r²SCAN run on orthorhombic CoSO4 (cobalt sulfate) (Cmcm), under biaxial strain of +1.2% in the (100) plane finished: maximum site-projected spin moment = 2.734 Bohr magnetons, total energy per atom referenced to zero strain = 0.766 meV atom⁻¹, mean in-plane stress σ_∥ (positive = tensile) = 1.384 GPa; vs measured: unstrained CoSO4 (CrVO4 type, Cmcm): ordered moment 3.3 μB (for Co)
GGA-PBEsol run on trigonal ZrTiMo4N6 (P-3m1), under biaxial strain of +0.75% in the (0001) plane finished: lattice parameter a = 2.885 Å, cell length c = 16.94 Å, calculated density = 8.252 g/cm³, nearest-neighbor distance averaged over all atoms = 2.162 Å, minimum first-shell coordination distance d_min of Ti = 2.130 Å, largest Ti–ligand distance in the first coordination shell = 2.130 Å
GGA-PBEsol run on trigonal InAlN2 (P3m1), uniaxially strained by +1.5% along [0001] finished: lattice parameter a = 3.299 Å, cell length c = 11.00 Å, calculated density = 5.439 g/cm³, nearest-neighbor distance averaged over all atoms = 1.979 Å, minimum first-shell coordination distance d_min of N = 1.882 Å, largest N–ligand distance in the first coordination shell = 2.197 Å
PET-OMat-S (machine-learned potential) run on monoclinic CoNi7Si3Ge (Pm), uniaxially strained by +2.4% along [001] finished: total energy per atom referenced to zero strain = 3.801 meV atom⁻¹, axial stress under uniaxial loading (tensile positive) = 4.395 GPa
HSE06@PBE run on Ge2Bi2STe4 (Cm) finished: calculated bandgap = 0.44 eV
GGA-PBEsol run on orthorhombic Co3Cu3Ni2 (Pmm2) finished: net spin moment = 0.71 Bohr magnetons per atom
mBJ run on ScNbO4 (P-4m2), on the lattice of YNbO4 (remark: doubtful) finished: hole eff. mass (directional harmonic avg.) = 2.132 mₑ
GGA-PBE run on tetragonal MgZnTe2 (P-4m2), under biaxial strain of +2.4% in the (110) plane finished: lattice strain Δd/d_0 of the (110) planes = -2.976 %
GFN1-xTB (tight binding) run on zinc-blende SiGe (F-43m), +2.4% biaxial strain in the (110) plane finished: total energy per atom referenced to zero strain = 11.83 meV atom⁻¹, mean in-plane stress σ_∥ (positive = tensile) = 3.297 GPa
MACE-MPA-0 (machine-learned potential) run on tetragonal V2H (divanadium hydride) (I4_1/amd), under biaxial strain of -2% in the (001) plane finished: V/N = 9.6 Å³/atom
GGA-PBE run on orthorhombic SbGa2P2As (Imm2), under biaxial strain of -1% in the (100) plane finished: V/N = 23.4 Å³/atom
Stillinger-Weber (force field) run on hexagonal HgS (mercury sulfide) (P6_3mc), uniaxially strained by -1% along [11-20] finished: V/N = 25.0 Å³/atom; vs measured: unstrained HgS (F-43m): volume 25.05 Å³/atom (diffraction)